Calculated properties

When CuRuAl12 (R-3) is calculated with r2SCAN, the mean atomic volume is 15.1 Å³/atom.

Measurements on unstrained W2B (I4/mcm) find a volume of 12.26 Å³/atom (diffraction). When W2B (I4/mcm) (-2.25% uniaxial strain along [001]) is calculated with MACE-MPA-0 (machine-learned potential), the mean atomic volume is 12.2 Å³/atom.

We ran PET-OMat-S (machine-learned potential) on hexagonal YNiIn (P6_3/mmc, hexagonal) and found that its mean atomic volume is 20.7 Å³/atom.

When tetragonal SrCuS2 (P4/mmm, tetragonal) is calculated with r2SCAN, the mean atomic volume is 21.9 Å³/atom.

In the lab, unstrained HfO2 (P21/c) shows a volume of 11.53 Å³/atom (diffraction). We ran PBEsol on cotunnite hafnium oxide ((001) plane strained biaxially by -1.5%) and found that its mean atomic volume is 9.5 Å³/atom.

When C4H6N6O3 (C2/c) at ambient pressure is measured, the volume is 9.76 Å³/atom (100 K, diffraction). When monoclinic C4H6N6O3 (C2/c, monoclinic) (at 4 gigapascals) is calculated with r2SCAN+D3(BJ)-ATM, the mean atomic volume is 8.0 Å³/atom.

When LaMn2SiGeC (P4mm) is calculated with r2SCAN, the mean atomic volume is 15.7 Å³/atom.

We ran r2SCAN on hexagonal YTi3N4 (P6_3/mmc, hexagonal) and found that its mean atomic volume is 10.5 Å³/atom.

We ran r2SCAN on trigonal Lu3As2Se (P-3m1, trigonal) and found that its mean atomic volume is 22.8 Å³/atom.

We ran r2SCAN on monoclinic Al2Ga2N2PAs (Pm, monoclinic) and found that its mean atomic volume is 15.6 Å³/atom.

We ran rVV10 on rhombohedral SiSb (R3m, rhombohedral) and found that its mean atomic volume is 29.1 Å³/atom.

When cubic Pt3Tl7 (Im-3m, cubic) is calculated with MACE-MPA-0 (machine-learned potential), the mean atomic volume is 24.9 Å³/atom.

When hexagonal Zr3Ti3CoSeS (P-6, hexagonal) is calculated with SG4, the mean atomic volume is 16.2 Å³/atom.

We ran HSE06 on CuAg3Cd2Ge2S2Te6 (P1) (at 2 GPa) and found that its mean atomic volume is 27.8 Å³/atom.

Measurements on Sr3SiO (Pnma) find a volume of 25.54 Å³/atom (diffraction). When cubic antiperovskite Sr3SiO (Pm-3m) is calculated with HSE06, the mean atomic volume is 25.6 Å³/atom.

In experiments on unstrained VPt3 (I4/mmm), the volume is 14.58 Å³/atom (diffraction). We ran SevenNet-0 (machine-learned potential) on D022 VPt3 ((001) plane strained biaxially by -2.4%) and found that its mean atomic volume is 14.8 Å³/atom.

We ran PBEsol on In3AlGaP2As3 (Pm) (-0.8% uniaxial strain along [001]) and found that its mean atomic volume is 24.8 Å³/atom.

When orthorhombic Cd3Be2Se5 (Imm2, orthorhombic) is calculated with PBEsol, the mean atomic volume is 23.1 Å³/atom.

We ran r2SCAN on TiBi2FeO6 (R-3) and found that its mean atomic volume is 12.4 Å³/atom.

We ran r2SCAN+rVV10 on Sn3SiC4 (P-6m2) and found that its mean atomic volume is 15.7 Å³/atom.

We ran PBEsol on trigonal PbHg2Te3 (P-3m1, trigonal) (at 2 gigapascals) and found that its mean atomic volume is 28.0 Å³/atom.

When B5PAs3Sb (R3m) is calculated with MACE-MPA-0 (machine-learned potential), the mean atomic volume is 14.3 Å³/atom.

We ran SevenNet-0 (machine-learned potential) on tetragonal LiBa2PtO6 (P4/mmm, tetragonal) and found that its mean atomic volume is 13.8 Å³/atom.

As measured, ZnTe (F-43m) has a volume of 28.08 Å³/atom (diffraction). We ran SG4 on zinc-blende ZnTe and found that its mean atomic volume is 27.9 Å³/atom.

As measured, unstrained In2Ge2O7 (C2/m) has a volume of 12.54 Å³/atom (diffraction). We ran r2SCAN on cubic In2Ge2O7 (indium germanate) (Fd-3m, cubic) ((111) plane strained biaxially by +0.75%) and found that its mean atomic volume is 10.6 Å³/atom.

As measured, NbAs (I41md) has a volume of 17.39 Å³/atom (diffraction). We ran SevenNet-l3i5 (machine-learned potential) on tetragonal NbAs (niobium arsenide) (I4_1md, tetragonal) and found that its mean atomic volume is 17.9 Å³/atom.

We ran r2SCAN+rVV10 on tetragonal ScMn2Ga4 (I4/mmm, tetragonal) and found that its mean atomic volume is 15.3 Å³/atom.

Measurements on Mo (Im-3m) find a volume of 15.59 Å³/atom (diffraction). When Mo (P63/mmc) is calculated with PBEsol+SOC, the mean atomic volume is 15.7 Å³/atom.

We ran r2SCAN on hexagonal Pt3In2 (P6_3/mmc, hexagonal) (-2% uniaxial deformation along [1-100]) and found that its mean atomic volume is 18.8 Å³/atom.

We ran r2SCAN on triclinic Bi2SO5 (P1, triclinic) and found that its mean atomic volume is 14.4 Å³/atom.

We ran SCAN on TiPtPb (F-43m) and found that its mean atomic volume is 20.2 Å³/atom.

When monoclinic CdZn4Se3Te2 (Cm, monoclinic) ((001) plane strained biaxially by -0.8%) is calculated with SevenNet-0 (machine-learned potential), the mean atomic volume is 26.9 Å³/atom.